Simulation summary

At the DFT-r2SCAN level, AgPd in P4/mmm (3 + 3 superlattice) shows a density of 11.11 g cm⁻³, an average nearest-neighbour interatomic distance of 2.795 Å, a cell length a of 2.820 Å, a unit-cell edge length c of 12.08 Å, a mean nearest-neighbour (NN) distance of silver for a coordination number of 12 of 2.861 Å and a mean nearest-neighbour (NN) distance of palladium for a coordination number of 12 of 2.799 Å.
According to r2SCAN+D3(BJ), BiTe2 in C2/m has a density of 7.314 g cm⁻³, an average nearest-neighbour interatomic distance of 2.866 Å, a cell length a of 18.34 Å, a cell length b of 4.426 Å, a unit-cell edge length c of 13.22 Å and a lattice angle β of the conventional cell of 128.2 deg.
At the DFT-r2SCAN level, PtCu2Al4 in Cmmm shows a density of 7.023 g cm⁻³, an average nearest-neighbour interatomic distance of 2.519 Å, a cell length a of 6.065 Å, a cell length b of 8.181 Å, a unit-cell edge length c of 4.099 Å and an average Pt-site bond length (12 nearest neighbors) of 2.684 Å.
According to r2SCAN+D3(BJ), Zr4Te3Se in I4mm has a density of 7.134 g cm⁻³, an average nearest-neighbour interatomic distance of 2.849 Å, a cell length a of 5.290 Å, a unit-cell edge length c of 13.75 Å, a mean nearest-neighbour (NN) distance of tellurium for a coordination number of 5 of 2.947 Å and a mean nearest-neighbour (NN) distance of selenium for a coordination number of 5 of 2.792 Å.
At the DFT-PBEsol level, LaCuSi in P6_3/mmc shows a density of 6.155 g cm⁻³, an average nearest-neighbour interatomic distance of 2.668 Å, a cell length a of 4.188 Å, a unit-cell edge length c of 8.189 Å and an average La-site bond length (12 nearest neighbors) of 3.168 Å. In the lab, it shows a = 4.265, c = 8.154 Å (diffraction).
According to rVV10, ordered GaSn0.5Ge0.5Se in Cm has a density of 4.892 g cm⁻³, an average nearest-neighbour interatomic distance of 2.552 Å, a mean nearest-neighbour (NN) distance of germanium for a coordination number of 4 of 2.562 Å and a mean nearest-neighbour (NN) distance of tin for a coordination number of 4 of 2.612 Å.
According to DFT-r2SCAN, InGa3Al2N6 in Pmm2 has a density of 5.470 g cm⁻³, an average nearest-neighbour interatomic distance of 1.928 Å, a cell length a of 3.201 Å, a cell length b of 9.688 Å, a unit-cell edge length c of 4.522 Å and an average N-site bond length (4 nearest neighbors) of 1.969 Å.
At the DFT-r2SCAN level, CaCuGe in P-6m2 shows a density of 4.980 g cm⁻³, an average nearest-neighbour interatomic distance of 2.685 Å, a cell length a of 4.302 Å, a unit-cell edge length c of 3.666 Å and an average Ca-site bond length (12 nearest neighbors) of 3.087 Å.
According to DFT-r2SCAN, ordered Cd0.4Zn0.6Se in R3m has a density of 5.400 g cm⁻³, an average nearest-neighbour interatomic distance of 2.503 Å, a cell length a of 4.121 Å, a unit-cell edge length c of 51.17 Å and an average Cd-site bond length (4 nearest neighbors) of 2.615 Å.
At the DFT-r2SCAN level, Ba2MgInAl6 in C222 shows a density of 3.817 g cm⁻³, an average nearest-neighbour interatomic distance of 2.899 Å, a cell length a of 6.560 Å, a cell length b of 11.63 Å, a unit-cell edge length c of 6.567 Å and a mean nearest-neighbour (NN) distance of magnesium for a coordination number of 4 of 2.795 Å.
At the r2SCAN+D3(BJ) level, ordered AlTe0.25Se0.5S0.25 in Pm shows a density of 3.397 g cm⁻³, an average nearest-neighbour interatomic distance of 2.423 Å, a cell length a of 6.525 Å, a cell length b of 3.787 Å, a unit-cell edge length c of 8.694 Å and a lattice angle β of the conventional cell of 104.5 deg.
At the DFT-r2SCAN level, Fe5S4 in I4/m shows a density of 4.984 g cm⁻³, an average nearest-neighbour interatomic distance of 2.409 Å, a cell length a of 8.794 Å, a unit-cell edge length c of 3.511 Å and a first-shell ⟨d⟩ at the Fe site of 2.503 Å.
At the DFT-PBEsol level, LaGd2Al3Te6 in P1 shows a density of 6.761 g cm⁻³, an average nearest-neighbour interatomic distance of 2.841 Å, a cell length a of 6.065 Å, a cell length b of 7.533 Å, a unit-cell edge length c of 7.534 Å and a mean nearest-neighbour (NN) distance of lanthanum for a coordination number of 9 of 3.221 Å.
At the DFT-r2SCAN level, Ba3SrGa4Si4 in P-6m2 shows a density of 4.727 g cm⁻³, an average nearest-neighbour interatomic distance of 2.792 Å, a cell length a of 8.445 Å, a unit-cell edge length c of 5.067 Å, a mean nearest-neighbour (NN) distance of strontium for a coordination number of 12 of 3.508 Å and a mean nearest-neighbour (NN) distance of barium for a coordination number of 12 of 3.519 Å.
At the DFT-r2SCAN level, LaAgSb in I41md shows a density of 7.370 g cm⁻³, an average nearest-neighbour interatomic distance of 2.926 Å, a cell length a of 4.517 Å, a unit-cell edge length c of 16.28 Å and an average Ag-site bond length (3 nearest neighbors) of 2.662 Å.
At the DFT-HSE06 level, MoO3 (molybdic anhydride) in P-42_1m shows a density of 4.249 g cm⁻³, an average nearest-neighbour interatomic distance of 1.730 Å, a cell length a of 7.532 Å, a unit-cell edge length c of 3.967 Å and a mean nearest-neighbour (NN) distance of molybdenum for a coordination number of 6 of 1.941 Å. When MoO3 (Pnma) is measured, the density is 4.7 g/cm³ (298 K).
According to DFT-r2SCAN, PbGeSi6 in R3m has a density of 4.147 g cm⁻³, an average nearest-neighbour interatomic distance of 2.418 Å, a cell length a of 7.986 Å, a unit-cell edge length c of 9.751 Å and an average Pb-site bond length (4 nearest neighbors) of 2.586 Å.
At the DFT-PBEsol level, RaAu2I6 in I4/mmm shows a density of 6.979 g cm⁻³, an average nearest-neighbour interatomic distance of 2.843 Å, a cell length a of 6.093 Å, a unit-cell edge length c of 17.71 Å and a first-shell ⟨d⟩ at the I site of 2.855 Å.
According to HSE06+D3, V2W2O11 in R-3m has a density of 5.115 g cm⁻³, an average nearest-neighbour interatomic distance of 1.770 Å, a cell length a of 5.384 Å, a unit-cell edge length c of 25.04 Å and an average V-site bond length (6 nearest neighbors) of 1.846 Å.
According to DFT-r2SCAN, CaBa4Se3S2 in Cm has a density of 4.442 g cm⁻³, an average nearest-neighbour interatomic distance of 3.066 Å, a cell length a of 14.32 Å, a cell length b of 6.490 Å, a unit-cell edge length c of 10.12 Å and a lattice angle β of the conventional cell of 134.9 deg.
At the DFT-HSE06 level, AuGaSe2 in R-3m shows a density of 7.396 g cm⁻³, an average nearest-neighbour interatomic distance of 2.456 Å, a cell length a of 3.825 Å, a unit-cell edge length c of 22.57 Å and an average Ga-site bond length (6 nearest neighbors) of 2.589 Å.
According to DFT-HSE06, Cs2SrMnI2Br4 in I4/mmm has a density of 4.068 g cm⁻³, an average nearest-neighbour interatomic distance of 3.038 Å, a cell length a of 8.045 Å, a unit-cell edge length c of 12.38 Å, a mean nearest-neighbour (NN) distance of bromine for a coordination number of 2 of 2.844 Å and a mean nearest-neighbour (NN) distance of iodine for a coordination number of 2 of 3.096 Å.
According to DFT-PBEsol, Ag2GaBTe4 in I-4 has a density of 6.295 g cm⁻³, an average nearest-neighbour interatomic distance of 2.441 Å, a cell length a of 6.114 Å, a unit-cell edge length c of 11.39 Å and an avg. NN distance (Te) of 2.282 Å.
According to DFT-r2SCAN, Ga3PAsSb in Cm has a density of 5.098 g cm⁻³, an average nearest-neighbour interatomic distance of 2.429 Å, a cell length a of 13.47 Å, a cell length b of 4.066 Å, a unit-cell edge length c of 5.742 Å and a lattice angle β of the conventional cell of 115.2 deg.
According to DFT-HSE06, ZrGeO4 (zirconium orthogermanate) in C2/m has a density of 4.871 g cm⁻³, an average nearest-neighbour interatomic distance of 1.833 Å, a cell length a of 12.13 Å, a cell length b of 3.860 Å, a unit-cell edge length c of 7.146 Å and a lattice angle β of the conventional cell of 111.8 deg.
At the DFT-PBEsol level, MgNbAl4 in F-43m shows a density of 3.754 g cm⁻³, an average nearest-neighbour interatomic distance of 2.747 Å, a cell length a of 7.358 Å and an average Mg-site bond length (16 nearest neighbors) of 3.085 Å.
According to DFT-HSE06, NaVI3 in P6_3/mmc (remark: not the ground state) has a density of 3.980 g cm⁻³, an average nearest-neighbour interatomic distance of 3.073 Å, a cell length a of 7.940 Å, a unit-cell edge length c of 6.950 Å and an average Na-site bond length (12 nearest neighbors) of 4.076 Å.
At the DFT-r2SCAN level, ordered Al0.5In1.5SbBi in Fmm2 shows a density of 6.087 g cm⁻³, an average nearest-neighbour interatomic distance of 2.771 Å, a cell length a of 9.243 Å, a cell length b of 9.284 Å, a unit-cell edge length c of 13.14 Å and a mean nearest-neighbour (NN) distance of indium for a coordination number of 4 of 2.878 Å.
At the DFT-r2SCAN level, FeIr3 in I4/mmm shows a density of 19.05 g cm⁻³, an average nearest-neighbour interatomic distance of 2.689 Å, a cell length a of 3.812 Å, a unit-cell edge length c of 7.589 Å and an average Ir-site bond length (12 nearest neighbors) of 2.691 Å. As measured, FeIr3 (chengdeite, Pm-3m) has a density of 19.3 g/cm³ (X-ray density).
At the DFT-r2SCAN level, TaNbCN in P-3m1 shows a density of 11.01 g cm⁻³, an average nearest-neighbour interatomic distance of 2.234 Å, a cell length a of 3.020 Å, a unit-cell edge length c of 11.45 Å and an average Nb-site bond length (6 nearest neighbors) of 2.282 Å.
According to DFT-r2SCAN, CdGePSb in I2_12_12_1 has a density of 5.248 g cm⁻³, an average nearest-neighbour interatomic distance of 2.501 Å, a cell length a of 5.960 Å, a cell length b of 6.159 Å, a unit-cell edge length c of 11.65 Å and an average Sb-site bond length (4 nearest neighbors) of 2.699 Å.
According to DFT-r2SCAN, ordered Hf0.5Ti0.5Al3 in P-6m2 has a density of 4.955 g cm⁻³, an average nearest-neighbour interatomic distance of 2.783 Å, a cell length a of 5.639 Å, a unit-cell edge length c of 4.725 Å and an average Hf-site bond length (12 nearest neighbors) of 2.857 Å.